Volume: theory against experiment

CaZn2Ge2 (I4/mmm)
- calculated, DFT (r2SCAN): 19.18 Å³/atom
- calculated, DFT (PBEsol): 18.85 Å³/atom
- calculated, DFT (LDA): 18.02 Å³/atom
- lab: 19.23 Å³/atom (diffraction)

PrPt3B (P4mm)
- calculated, DFT (r2SCAN): 16.56 Å³/atom
- calculated, DFT (PBE): 16.85 Å³/atom
- lab: 16.15 Å³/atom (diffraction)

Na2VO(P2O7) (P21/c)
- calculated, r2SCAN+U: 12.24 Å³/atom
- lab: 12.26 Å³/atom (diffraction)

C10H8I2N2Pt (C2/c)
- calculated, r2SCAN+D3(BJ)-ATM: 12.95 Å³/atom
- calculated, r2SCAN+D3(BJ): 12.8 Å³/atom
- calculated, r2SCAN+rVV10: 12.64 Å³/atom
- lab: 13.24 Å³/atom (295 K, diffraction)

Er2Pt (Pnma)
- calculated, DFT (r2SCAN): 23.93 Å³/atom
- lab: 23.92 Å³/atom (diffraction)

KYP4O12 (C2/c)
- calculated, DFT (r2SCAN): 13.04 Å³/atom
- calculated, r2SCAN+rVV10: 12.64 Å³/atom
- lab: 12.97 Å³/atom (293 K, diffraction)

Mg5Ga2 (Ibam)
- calculated, DFT (LDA): 19.3 Å³/atom
- calculated, DFT (PBE): 20.73 Å³/atom
- calculated, DFT (r2SCAN): 20.15 Å³/atom
- lab: 20.68 Å³/atom (diffraction)

Gd4Mo4O11 (Pbam)
- calculated, r2SCAN+U: 13.57 Å³/atom
- calculated, DFT (r2SCAN): 12.96 Å³/atom
- lab: 12.93 Å³/atom (293 K, diffraction)